Computed values

Crystal	Symmetry	System	Method	Remark	Result	expt.
Nb₃Ga₂	P4/mbm	-	DFT (PBE)	-	average DOS within approximately ±0.2 eV of the Fermi level 0.413 states/eV per atom	-
Nb₂SnO₆	P-3m1	at 2 GPa	PBE0@PBE	-	theoretical direct band gap 3.112 eV	-
W₃Co₈Al	R3m	-	DFT (PBE)	-	average DOS within approximately ±0.4 eV of the Fermi level 1.399 states/eV per atom; spin polarization P close to the Fermi level -22.86 %; largest on-site spin moment 0.910 μ_B	-
YSc₂InN₄	I-4m2	-	DFT (PBEsol)	-	volume per atom 12 Å^3/atom	-
MnFeCoSn	F-43m	-	PET-OMat-S (machine-learned potential)	without LO-TO splitting	highest Γ-point phonon frequency 248 1/cm	-
Mg₄SnGeSi₂N₈	P1	-	DFT (PBEsol)	-	theoretical direct band gap 2.814 eV	-
orthorhombic BaI2	Pnma	-	DFT (PBE)	-	theoretical density 4.923 g/cc; mean nearest-neighbour (NN) spacing 3.543 angstrom; cell parameter a 8.971 angstrom; b 5.428 angstrom; lattice parameter c 10.84 angstrom; first-shell ⟨d⟩ at the I site 3.576 angstrom	density = 5.15 g/cm³ (printed as specific gravity), a = 8.922, b = 5.304, c = 10.695 Å (quoted from Brackett et al., on the paper's own axes)
AlCl₃ (aluminium trichloride)	C2/m	-	DFT (r2SCAN)	-	directional harmonic mean hole mass ⟨1/mh*⟩⁻¹ 1.568 m_e	-
IrPt₃Al₄	Pm	-	DFT (PBE)	-	formation enthalpy -0.9 eV/atom	-
K₂BiNbO₆	Fm-3m	at 2 GPa	DFT (PBE)	-	theoretical density 5.725 g/cc; mean nearest-neighbour (NN) spacing 2.183 angstrom; mean K-site bond distance (CN = 3) 2.901 angstrom	-
InAlN₂	P3m1	-	SevenNet-0 (machine-learned potential)	-	bulk modulus K 160 GPa	-
InAgTe2	P-421m	+4.5% biaxial strain in the (100) plane	MACE-MPA-0 (machine-learned potential)	-	volume per atom 31 Å^3/atom	unstrained InAgTe2 (I-42d): volume = 33.02 Å³/atom (diffraction)
α-Sn	Fd-3m	-	DFT (PBEsol)	-	volume per atom 35 Å^3/atom	volume = 34.19 Å³/atom (diffraction)
tetragonal PbTiO3	P4mm	+3% uniaxial strain along [001], other dimensions held	DFT (PBEsol)	-	mean nearest-neighbour (NN) spacing 1.987 angstrom; min. O–1NN distance 1.750 angstrom; maximum first-shell O–neighbour separation r_max 1.977 angstrom	-
Ta₄Si₃Ge	Pmmm	-	TPSS	-	average DOS within approximately ±0.2 eV of the Fermi level 0.425 states/eV per atom	-
AlB3N2As2	Pmm2	-	DFT-LDA	-	volume per atom 13 Å^3/atom	-